Compound, Symmetry, Case, Functional, Remark, Result, expt.
Mg3Cd, P63/mmc, -, optB86b-vdW, -, longitudinal velocity of sound 4.40 km/s; shear wave velocity 2.40 km/s; θD 287 K, Debye temperature 290 K (measured at about half the Debye temperature)
spinel Cr2HgSe4, -, -, BEEF-vdW, -, Cr spin magnetic moment ms 2.96 Bohr magnetons, "ordered moment 3 μB (for Cr, 2 K, saturation magnetization per Cr ion)"
TbB4, "P4/mbm, no. 127", -, HSE06+D3, -, ΔEf -0.7 eV/atom, -
Heusler AlHfNi2, "Fm-3m, no. 225", -, revTPSS, -, ΔEf -0.6 eV/atom, formation enthalpy -232.8 kJ/mol (high-temperature direct synthesis calorimetry)
Al2MnO4 spinel, -, -, optB88-vdW, -, mean atomic volume 10 Å3/atom, -
B1 HfN, -, -, optB86b-vdW, -, unit-cell edge length a 4.525 Å, a = 4.525 Å
defect stannite In2HgTe4, -, -, r²SCAN, -, computed Eg^dir 0.83 eV, "band gap 0.9 eV (defect stannite, single crystal, 300 K, direct, E perpendicular to c, electroreflectance)"
InHf2C MAX phase, -, -, rev-vdW-DF2, -, unit-cell edge length a 3.310 Å; lattice constant c 14.761 Å, "a = 3.31 Å (powder, X-ray diffraction)"
CdTm2S4, "Fd-3m, no. 227", at the r2SCAN geometry, r2SCANh, 4f levels left out, computed Eg 2.2 eV, "optical gap 2.4 eV (spinel, approximate, optical absorption)"
LaB4, "P4/mbm, no. 127", -, rVV10, -, ΔEf -0.5 eV/atom, -
beta-GaS, -, -, B3LYP, it relaxed far from the starting structure, εs 6, static permittivity 8.63 (average over crystal directions)
3R-CrCuO2, -, -, vdW-DF-cx, -, elastic stiffness c33 492 GPa; elastic stiffness c44 30.9 GPa; elastic stiffness c66 56.3 GPa, C33 470 GPa (experimental value quoted from Aktas et al.)
body-centered tetragonal In, -, -, LDA, -, longitudinal velocity of sound 2.79 km/s; shear wave velocity 0.991 km/s; θD 113 K, "longitudinal speed of sound 2.46 km/s (298 K), transverse speed of sound 0.91 km/s, Debye temperature 109 K (tetragonal)"
CsTa3O6(SeO3)2, P-3m1, -, r²SCAN, -, crystal cohesive energy 5.83 eV/atom, -
Ga2BaGe2O8, "P2_1/c, no. 14", -, r2SCAN+rVV10, -, ΔEf -2.2 eV/atom, -
montebrasite (LiAlPO5H), -, -, revPBE+D3, -, electronic part of the relative permittivity (εel) 2.77, -